When Cs2LiBiBr6 (Fm-3m) (+1% uniaxial strain along [111]) is calculated with RPBE, the calculated min. direct gap is 3.372 eV.
When monoclinic ordered Cs0.5Rb1.5Se3 (Cm) (-4.5% biaxial strain in the (001) plane) is calculated with HSE06@PBE, the calculated min. direct gap is 1.354 eV.
When rhombohedral ordered Sc0.5In0.5N (R-3m) (+2.4% uniaxial strain along [1-100]) is calculated with GW (G0W0 from PBE), the calculated min. direct gap is 2.801 eV.
When tetragonal AlGa2P3 (I-4m2) (+1.5% biaxial strain in the (001) plane) is calculated with HSE06@PBE, the calculated min. direct gap is 2.259 eV.
We ran DFT (PBEsol) on trigonal ordered AuGa0.5Al0.5O2 (P-3m1) (remark: doubtful: the gap is so narrow that the bands may be crossed or inverted) and found that its calculated min. direct gap is 1.740 eV.
We ran r2SCAN meta-GGA on GeSi3 (P-4m2) and found that its calculated min. direct gap is 0.847 eV.
When monoclinic ordered ZnS0.875Se0.125 (Pm) (-1.5% uniaxial strain along [010]) is calculated with GLLB-SC, the calculated min. direct gap is 3.008 eV.
When t-ZrO2 is calculated with HSE06 hybrid DFT, the calculated min. direct gap is 5.813 eV. When ZrO2 (tetragonal, P42/nmc) is measured, the smallest direct gap is 5.87 eV (film, nanostructure, 5 nm layers in Al2O3 nanolaminate, Al2O3 absorption subtracted, optical transmission and reflection).
We ran PBE0@PBE on AsSI (Pnma) (+1% biaxial strain in the (001) plane) and found that its calculated min. direct gap is 2.946 eV.
We ran DFT (PBE) on orthorhombic Zr2HfGeO8 (Pmm2) and found that its calculated min. direct gap is 1.099 eV.
When a two-dimensional (2D) nanosheet of ordered PtS0.5Se1.5 is calculated with HSE03, the calculated min. direct gap is 2.123 eV.
We ran r2SCAN+D3(BJ)-ATM on orthorhombic ordered Ca0.5Sr0.5TiO3 (Amm2) (-3% biaxial strain in the (001) plane) and found that its calculated min. direct gap is 2.985 eV.
When CO2 (P42/mnm) is calculated with PBE0, the calculated min. direct gap is 3.457 eV.
When Ge3ZrO8 (P-4m2) is calculated with DFT-LDA, the calculated min. direct gap is 1.457 eV.
When Cs2PNO6 (Pm) (+2% biaxial strain in the (100) plane, other dimensions held) is calculated with DFT (PBEsol), the calculated min. direct gap is 2.998 eV.
We ran WC on trigonal Cd4Mg2S3Se3 (P3m1) (at 6 GPa) and found that its calculated min. direct gap is 1.032 eV.
We ran HSE06+D3(BJ) on CsHgF3 (Pm-3m) (on the lattice of CsPbF3) and found that its calculated min. direct gap is 3.635 eV.
We ran HSEsol on TiO2 (P6222) and found that its calculated min. direct gap is 5.024 eV. As measured, TiO2 (anatase, I41/amd) has a smallest direct gap of 3.98 eV (experiment quoted from earlier work).
When tetragonal ordered Zr0.5Hf0.5O2 (P-4m2) (+2% biaxial strain in the (001) plane) is calculated with HSE06@PBE, the calculated min. direct gap is 5.984 eV.
When orthorhombic CdCa3O4 (Cmmm) (-1.5% uniaxial strain along [100]) is calculated with DFT (PBEsol), the calculated min. direct gap is 2.818 eV.
We ran GW (G0W0 from PBE) on trigonal BAlP2 (P3m1) and found that its calculated min. direct gap is 2.015 eV.
When monoclinic AgLi2H3 (C2/m) is calculated with DFT (PBE), the calculated min. direct gap is 1.005 eV.
We ran DFT-LDA on CsPbSnBr5 (Fmmm) and found that its calculated min. direct gap is 2.560 eV.
We ran PBE0@PBE on cubic Si3N4 and found that its calculated min. direct gap is 5.375 eV. As measured, it has a band gap of 5.05 eV (γ, spinel, direct).